At the DFT-PBEsol level, tetragonal BaTiO3 in P4mm (-1% biaxial strain in the (001) plane) shows a frequency of the lowest Γ-point optical mode (negative values denote imaginary frequencies) of 86.18 cm^-1, a mean electronic dielectric constant ε∞ of 6.076, a polarization-averaged long-wavelength refractive index of 2.465 and a ne − no of -0.187. Experimentally, unstrained BaTiO3 (P4mm) has a refractive index of 2.365 (at 546 nm) and a size of the birefringence of 0.064 (single crystal, at 600 nm). Experimentally, unstrained BaTiO3 (tetragonal perovskite, P4mm) has an electronic permittivity of 5.3 (single crystal, ellipsometry).
At the rev-vdW-DF2 level, W4Se3Te5 in Pm shows a cell volume per atom of 25 Å³/atom.